With DFT (LDA), we obtain for Ba3Al2Si2 in Immm a density of states within about 0.2 eV of the Fermi level of 0.483 states/eV per atom.
With DFT (r2SCAN), we obtain for Cd4Fe6MoO16 in C2 a largest spin moment on one atom of 4.000 μB.
With DFT (LDA), we obtain for ScGa2PO7 in Cm (remark: doubtful) a hole mass (harmonic mean over directions) of 5.046 m_e.
Calculations on GaAlN2 in P3m1 (+2% uniaxial strain along [11-20], other dimensions held) with DFT-PBEsol yield an energy relative to the unstrained cell of 4.684 meV/atom and a uniaxial stress, positive in tension of 6.952 GPa.
With DFT-PBEsol, we obtain for Mg2PtPb in P6_3/mmc (at 0.5 GPa) a density of states within about 0.2 eV of the Fermi level of 0.194 states/eV per atom.
With DFT (r2SCAN), we obtain for Cu2MnSn in Cmcm a density of states within about 0.2 eV of the Fermi level of 0.400 states/eV per atom, a spin polarisation near the Fermi level of -32.95 % and a largest spin moment on one atom of 3.904 μB. In experiments on Cu2MnSn (Heusler, Fm-3m), the ordered moment is 4.1 μB (for Mn).
With DFT-PBE, we obtain for BaAl2ZrO6 in I-42m (on the lattice of SrAl2ZrO6) a computed band gap of 3.04 eV.
Calculations on Ba2TiMnO6 in P4/mmm (on the lattice of Sr2TiMnO6) with RPBE yield a magnetic moment of 0.30 μB/atom.
With DFT (LDA), we obtain for rutile WO2 in P4_2/mnm a density of states within about 0.2 eV of the Fermi level of 0.242 states/eV per atom.
Calculations on RuNi in R-3m (+1.5% biaxial strain in the (0001) plane) with AM05 yield a density of states within about 0.2 eV of the Fermi level of 1.451 states/eV per atom and a mean Fermi velocity of 3.471 10⁵ m/s.
Calculations on BaLaFe2O6 in R32 with hybrid DFT (HSE06) yield a magnetic moment of 0.90 μB/atom.
Calculations on Si in C2/m (-0.8% biaxial strain in the (001) plane) with DFT-PBE yield an energy relative to the unstrained cell of 1.335 meV/atom and a mean in-plane stress, positive in tension of -1.268 GPa.
With SevenNet-l3i5 (machine-learned potential), we obtain for Ga2Se3 in R-3c a formation energy of -0.37 eV/atom. Experimentally, Ga2Se3 (phase not stated) has a formation enthalpy of -406 kJ/mol.
With DFT-PBEsol, we obtain for TaSnS2 in P6_3/mmc a volume of 20.4 Å³/atom. When it is measured, the volume is 20.49 Å³/atom (diffraction).
Calculations on BaAl2TiO6 in P4/mmm with SevenNet-l3i5 (machine-learned potential) yield a volume of 10.5 Å³/atom.
Calculations on In2ScAlN4 in Cm (on the lattice of In2GaAlN4) with vdW-DF2 yield an electron effective mass of 0.22 m_e.